First-principles data

Ca2AsH [Cmcm], neutral H_i defect, 32-atom simulation cell, with respect to the elemental phases / LDA (remark: doubtful: it includes the strain energy of another functional's geometry) / defect formation energy 0.80 eV
Co2Al [I4/mcm] / PBEsol+DMFT / max. long-lived d moment (PM state) 0.632 Bohr magnetons / maximum equal-time d-shell moment 1.502 Bohr magnetons / quasiparticle mass renormalisation 2.214
Fe7Ir [I4/mmm], (100) surface, 6.0 Å film / r2SCAN+rVV10 / net spin moment 2.65 μ_B/atom
Mo2Ir3Pt3 [Pm] / PBEsol / density of states within about 0.4 eV of the Fermi energy 0.990 states/eV per atom / mixing energy relative to MoIr3 and MoPt3 in the P63/mmc structure 67.78 meV per atom
Nb3Mo9Al4 [P-4m2], neutral V_Mo defect (site 3 of 3), cell size N_atoms = 32 / AM05 / density of states within about 0.4 eV of the Fermi energy 0.693 states/eV per atom
KNa2 [P63/mmc] / r²SCAN / unit-cell edge length a 7.457 Å / cell parameter along the c axis 12.30 Å / density 0.954 g/cc / average nearest-neighbor distance 3.947 Å / shortest interatomic distance d_min 3.727 Å [experiment: a = 7.48, c = 12.27 Å (MgZn2 type (C14))]
Hf2ZnC(11-20) [R-3m], 8.1 Å thick / LDA (remark: doubtful: it includes the strain energy of another functional's geometry) / surface energy γ 2.77 J/m^2
sodium iodate(100) [Pnma], 9.6 Å thick / PBEsol / E_vac − E_CBM 3.46 eV
Pd2In3 [P-3m1], Li_In defect (6-fold site), 1 in every 18 substituted / r²SCAN (remark: doubtful) / ΔE_sub -0.16 eV
Ti4MoCo3 [P4/mmm] / PBEsol / E_form -0.34 eV atom⁻¹
Hg2ZnTe3 [I-4m2] / r²SCAN / E_form -0.31 eV atom⁻¹
YAg5Al7 [C2], neutral V_Ag defect (next to 4 Ag and 6 Al), 26-atom simulation cell, with respect to the elemental phases / HSE06 (remark: doubtful: it includes the strain energy of another functional's geometry) / defect formation energy 0.69 eV
La2Ni3PtGe4 [P-4m2] / LDA / density of states within about 0.4 eV of the Fermi energy 0.628 states/eV per atom
orthorhombic calcium titanium trioxide [Pnma], Ta_Ti defect, 25% Ta doping / r²SCAN / computed HOMO-LUMO gap 0.000 eV
fergusonite lutetium orthotantalate [C2/c], Ir_Lu defect, 1 in every 4 substituted / HSE06 / computed widest band gap in the vicinity of the Fermi level 3.371 eV / computed HOMO-LUMO gap 3.371 eV
NiAuIn4(101) [P4/mmm], 7.3 Å thick / PET-OMat-S (machine-learned potential) / surface energy γ 0.55 J/m^2
CsZnAs [P-6m2] / vdW-DF3-opt1 (remark: doubtful: it includes the strain energy of another functional's geometry) / E_form -0.50 eV atom⁻¹
La2AgSi3 [Fmmm] / r²SCAN / density of states within about 0.4 eV of the Fermi energy 0.385 states/eV per atom
MgTi2O4 [Fd-3m] / LDA / density of states within about 0.4 eV of the Fermi energy 0.559 states/eV per atom / max. atomic spin moment ms 0.000 Bohr magnetons
ScPt9Sn2 [P4/mmm], neutral V_Pt defect (site 3 of 4), 24-atom simulation cell, with respect to the elemental phases / HSE06 (remark: doubtful: it includes the strain energy of another functional's geometry) / defect formation energy 1.35 eV
MgScAu4Zn2 [R-3m], neutral Au_Mg defect, cell size N_atoms = 32 / PBEsol / density of states within about 0.4 eV of the Fermi energy 0.358 states/eV per atom
PbSn4Se5(100) [C2/m], 6.1 Å thick / PBEsol (remark: doubtful: the cells may differ in a second way, such as a distortion that only some of them made, so their differences needn't come from the stated change) / E_vac − E_CBM 4.24 eV
Y8PtGe3Te4 [R-3m] / PBEsol / density of states within about 0.4 eV of the Fermi energy 0.418 states/eV per atom
Co2NiAl4 [R3m] / r²SCAN / unit-cell edge length a 2.714 Å / cell parameter along the c axis 41.91 Å / density 5.302 g/cc / average nearest-neighbor distance 2.469 Å / shortest interatomic distance d_min 2.444 Å
Rh4NiIn5(110) [P4/mmm], 6.6 Å thick / HSE06 / computed band gap 0.00 eV
NaCdAs [F-43m] / r2SCAN+rVV10 / volume per atom 23.1 Å^3/atom [experiment: NaCdAs (Pnma): volume = 22.71 Å³/atom (diffraction)]
Sc4ZrCu5 [P4/mmm] / PBEsol / E_form -0.23 eV atom⁻¹
L12 PtNi3, Al_Pt defect, 1 in every 8 substituted / r²SCAN / ΔE_sub -1.10 eV
TaRh6Pt5(010) [Cmmm], 5.8 Å thick / r2SCAN+SOC / vacuum work function 5.11 eV
HfZrS2Se2, Bi_Zr defect in a sheet, 25% Bi doping / r²SCAN / computed widest band gap in the vicinity of the Fermi level 1.502 eV / computed HOMO-LUMO gap 0.000 eV
ordered GeS0.5Se0.5 [P3m1], As_Se defect, 1 in every 9 substituted / LDA (remark: doubtful: it includes the strain energy of another functional's geometry) / ΔE_sub 0.48 eV
ordered In1.5Ga2.5C3 [Pm] / r²SCAN / mean bond length at the Ga site for 3-fold coordination 2.078 Å